Computed values

- hexagonal SrO (P63/mmc), +1% biaxial strain in the (11-20) plane: DFT-r2SCAN mean atomic volume 17.3 Å³/atom [observed: unstrained SrO (Fm-3m): volume = 17.18 Å³/atom (diffraction)]
- hexagonal Ti5As3 (P63/mcm): DFT-r2SCAN mean atomic volume 15.9 Å³/atom
- trigonal In3NAs2 (P3m1), at 4 GPa: DFT-PBEsol mean atomic volume 22.3 Å³/atom
- Rh2CoRuAl4 (R-3m): DFT-PBEsol mean atomic volume 12.7 Å³/atom
- trigonal Au3Ag4Pd2In3 (P3m1): DFT-PBEsol mean atomic volume 17.7 Å³/atom
- orthorhombic Sc3Zn4Si4 (Immm): GAM mean atomic volume 15.4 Å³/atom
- CuAgNi2Al2 (Amm2): r2SCAN+rVV10 mean atomic volume 12.6 Å³/atom
- Hf2NiSi2 (C2/m), +2.4% biaxial strain in the (001) plane: DFT-HSE06 mean atomic volume 15.9 Å³/atom
- monoclinic V9Nb2 (C2/m): DFT-PBEsol mean atomic volume 13.8 Å³/atom
- tetragonal Fe5B2Si (I4/mcm), at 9 GPa: PET-OMat-S (machine-learned potential) mean atomic volume 9.3 Å³/atom
- orthorhombic FeIr2Co (Pmmn), +1% biaxial strain in the (001) plane: DFT-PBEsol mean atomic volume 12.4 Å³/atom
- trigonal Ir3Si2 (P-3m1), -1% biaxial strain in the (0001) plane: vdW-DF3-opt1 mean atomic volume 14.2 Å³/atom